Calculations on the hexagonal PRhTi (10-10) surface in P-62m, No. 189 (slab thickness = 21.5 Å) with MS-PBEl yield an E_vac − EF of 3.6 eV.
Calculations on a neutral scandium antisite on the phosphorus site (Sc_P) (site 2 of 2) in monoclinic P₆Sc₅Zr in C2/m, No. 12 (36-atom supercell) with hybrid DFT (HSE06) yield a density of states within about 0.4 eV of the Fermi energy of 0.278 states/eV per atom.
Calculations on a neutral zinc antisite on the silicon site (Zn_Si) (next to 1 Si and 2 Zn) in monoclinic Si₄Y₃Zn₂ in C2/m, No. 12 (27-atom supercell) with DFT (r2SCAN) yield an average outward displacement of the defect's nearest neighbors of 0.001 Å and a largest host-atom relaxation distance of 0.058 Å.
Calculations on orthorhombic S₄SnZr in Imma, No. 74 with HSE06@PBE yield a computed band gap of 1.2 eV.
With r2SCAN+rVV10, we obtain for an arsenic-on-selenium substitution (As_Se) (next to 2 Pb and 3 Sn) in monoclinic PbSSeSn in Cm, No. 8 (sublattice concentration 1/6) a length of lattice vector a of 14.49 Å, a b-axis length of 4.108 Å, a lattice parameter c of 8.743 Å, a mean dopant-site bond length (CN = 5) of 2.916 Å and a change in average atomic volume of -1.064 %.
With GAM, we obtain for the trigonal F₆KLiRh (11-20) surface in P312, No. 149 (slab thickness = 7.8 Å) (remark: doubtful: it includes the strain energy of another functional's geometry) a surface energy per unit area of 0.7 J m⁻².
Calculations on neutral interstitial nitrogen (Nᵢ) in triclinic HfN₆V₂Zr₃ in P-1, No. 2 (24-atom supercell) with r2SCAN+rVV10 yield a density of states within about 0.4 eV of the Fermi energy of 0.325 states/eV per atom.
Calculations on rhombohedral Co₅Ir₂ in R-3m, No. 166 with DFT-PBEsol yield a magnetization M of 1.2 Bohr magnetons per atom.
With DFT (LDA), we obtain for a carbon-on-nitrogen substitution (C_N) (site 2 of 4) in rhombohedral AsGa₅N₄ in R3m, No. 160 (sublattice concentration 1/16) (remark: doubtful: it includes the strain energy of another functional's geometry) a substitution energy of 1.8 eV.
With SG4, we obtain for orthorhombic Al₃GaPd₂Pt₂Zr₄ in Imm2, No. 44 (remark: doubtful: it includes the strain energy of another functional's geometry) an E_f of -0.9 eV/atom.
With DFT-PBEsol, we obtain for the cubic PtSbSe (0 0 1) surface in P2₁3, No. 198 (slab thickness = 12.7 Å) a density of states within about 0.2 eV of the Fermi energy of 0.279 states/eV per atom.
Calculations on the hexagonal PtSiZr (10-10) surface in P6₃mc, No. 186 (slab thickness = 10.9 Å) with hybrid DFT (HSE06) (remark: doubtful: it includes the strain energy of another functional's geometry) yield a surface energy per unit area of 2.1 J m⁻².
With hybrid DFT (HSE06), we obtain for a neutral vacancy on the manganese sublattice (V_Mn) in tetragonal AgMn₂Se₄Sn in I-42m, No. 121 (32-atom supercell) a net spin magnetic moment per cell of 3.273 μ_B and a maximum site-projected spin moment of 4.446 μ_B.
Calculations on a neutral C vacancy (site 2 of 6) in GeSi3C3Sn in P3m1 (48-atom cell, from the pure elements) with hybrid DFT (HSE06) (remark: doubtful: it includes the strain energy of another functional's geometry) yield an E_form of 2.9 eV.
Calculations on the trigonal Al₃AsGaP₃ (11-20) surface in P3m1, No. 156 (slab thickness = 9.7 Å) with hybrid DFT (HSE06) yield a computed band gap of 2.4 eV.
Calculations on a neutral germanium antisite on the gallium site (Ge_Ga) (5-fold site) in orthorhombic Ba₂Ga₃GeZn₄ in C222, No. 21 (30-atom supercell) with DFT (r2SCAN) yield an average outward displacement of the defect's nearest neighbors of -0.020 Å and a largest host-atom relaxation distance of 0.052 Å.
Calculations on a germanium-on-silicon substitution (Ge_Si) (site 5 of 5) in trigonal Co₂HfNiSi₅ in P3m1, No. 156 (sublattice concentration 1/20) with SevenNet-0 (machine-learned potential) yield a substitution energy of 0.4 eV.
Calculations on InAlSeS in Cm with DFT (r2SCAN) (remark: doubtful: the cell and its end members may not have kept one structure) yield a mixing energy relative to InAlS₂ and InAlSe₂ in the C2/m structure of 4.222 meV atom⁻¹.
Calculations on the (110) surface of Tl2ReCl2Br4 in C2/m (23.0 Å film) with PET-OMat-S (machine-learned potential) (remark: not the ground state) yield a surface energy per unit area of 0.0 J m⁻².
With r2SCAN+SOC, we obtain for hexagonal La₂Pt₃Sn in P6₃/mmc, No. 194 a density of states within about 0.4 eV of the Fermi energy of 0.655 states/eV per atom.
Calculations on Sr2Cu2ZnO2Se2 in I4/mmm with hybrid DFT (HSE06) yield a computed largest spacing between adjacent energy levels near the Fermi level of 1.968 eV and a computed occupied-unoccupied gap of 1.968 eV. In experiments on Sr2Cu2ZnO2Se2 (I4/mmm), the band gap is 2.16 eV (powder, diffuse reflectance).
Calculations on orthorhombic Al₃Au₂Hf₂IrZr in Amm2, No. 38 with MACE-MPA-0 (machine-learned potential) (remark: without LO-TO splitting) yield a highest optical phonon frequency at Γ of 340 1/cm.
With DFT (LDA), we obtain for a neutral scandium antisite on the magnesium site (Sc_Mg) in tetragonal InMgNSc₂ in P4/mmm, No. 123 (30-atom supercell) a density of states within about 0.4 eV of the Fermi energy of 0.292 states/eV per atom.
With PET-OMAD-S (machine-learned potential), we obtain for a neutral vacancy on the indium sublattice (V_In) in rhombohedral BiIn₂Te in R-3m, No. 166 (28-atom supercell, referenced to the pure elements) an E_form of 0.4 eV.